DFT results

[LAK] rhombohedral bismuth(III) selenide (space group No. 166): ΔEf = -0.34 eV per atom [experimental value: formation enthalpy -139 kJ/mol (at 298 K, by electromotive force measurements)]
[optB86b-vdW] NaCl (sodium chloride): ΔEf = -2.01 eV per atom [experimental value: formation enthalpy -411 kJ/mol (298 K, bomb calorimetry)]
[r²SCAN0] apatite calcium fluoride phosphate: ΔEf = -3.32 eV per atom [experimental value: formation enthalpy -13744 kJ/mol for Ca10(PO4)6F2 (fluoroapatite, single crystal, 298 K)]
[rev-vdW-DF2] cadmium germanium phosphide chalcopyrite: ΔEf = -0.10 eV per atom [experimental value: formation enthalpy -97.2 kJ/mol]